HSE06 predicts that BaMnBeAs2 in P4/nmm has a theoretical least direct gap of 0.86 eV.
r²SCAN gives Ra2GaNbO6 in Fm-3m a theoretical least direct gap of 3.71 eV.
HSE06 gives AuPS4 in P-1 a theoretical least direct gap of 2.27 eV.
Measurements on K2ZnTe2 (Ibam) find a band gap of 3.0 eV (powder, optical). HSE06 predicts that K2ZnTe2 in Ibam has a theoretical least direct gap of 3.09 eV.